First-principles data

We ran vdW-DF2 on hexagonal scandium antimonide ScSb in P6₃/mmc, hexagonal (optimized from the NiAs prototype) and found that its volume per atom is 28.2 Å³ per atom. Experimentally, ScSb (Fm-3m) has a volume of 25.05 Å³/atom (diffraction).
We ran r²SCAN+rVV10 on trigonal IrSeF in P3m1, trigonal and found that its volume per atom is 16.5 Å³ per atom.
We ran DFT (r2SCAN) on hexagonal In in P6₃/mmc, hexagonal and found that its volume per atom is 26.4 Å³ per atom. Experiment gives In (I4/mmm) a volume of 26.14 Å³/atom (diffraction).
When wolframite-type ScTaO4 in P2/c is calculated with DFT (r2SCAN), the volume per atom is 11.7 Å³ per atom.
We ran BEEF-vdW on LiSc2Ni in P4/mmm and found that its volume per atom is 18.7 Å³ per atom.
When hexagonal Lu-Cu compound LuCu₅ in P6/mmm, hexagonal is calculated with PET-OMat-S (machine-learned potential), the volume per atom is 14.5 Å³ per atom.
We ran mBEEF on monoclinic Sr-Ca-Pt compound Sr₂Ca₃Pt₂ in C2/m, monoclinic and found that its volume per atom is 32.6 Å³ per atom.
When triclinic mercury gallium chloride HgGaCl₄ in P-1, triclinic (under uniaxial strain of +1.2% in the [100] direction) is calculated with r²SCAN+D3(BJ), the volume per atom is 26.9 Å³ per atom.
We ran DFT (r2SCAN) on orthorhombic Ba-Sr-Au compound BaSrAu₃ in Amm2, orthorhombic (under 6 GPa) and found that its volume per atom is 26.1 Å³ per atom.
When orthorhombic francium zirconium tin telluride Fr₈ZrSnTe₈ in Amm2, orthorhombic is calculated with DFT (r2SCAN), the volume per atom is 54.2 Å³ per atom.
We ran DFT (r2SCAN) on cubic LaOH in F-43m, cubic and found that its volume per atom is 15.2 Å³ per atom.
We ran MS1 on trigonal Ga₂Al₄Sb₅P in P3m1, trigonal and found that its volume per atom is 27.9 Å³ per atom.
We ran PET-MAD-S 1.6 (machine-learned potential) on hexagonal zirconium sulfide Zr₂S in P6₃/mmc, hexagonal (under 2.5 GPa) and found that its volume per atom is 20.0 Å³ per atom.
When YInHf2O7 in Imma is calculated with DFT (PBEsol), the volume per atom is 12.7 Å³ per atom.
We ran rev-vdW-DF2 on gray As (under 2 GPa) and found that its volume per atom is 21.1 Å³ per atom. Experiment gives As (R-3m) at ambient pressure a volume of 21.33 Å³/atom (78 K, diffraction).
We ran SevenNet-0 (machine-learned potential) on trigonal Hf₆C₂B in P-31m, trigonal (P-31m chemical order, 67% hetero-pairs) and found that its volume per atom is 17.0 Å³ per atom.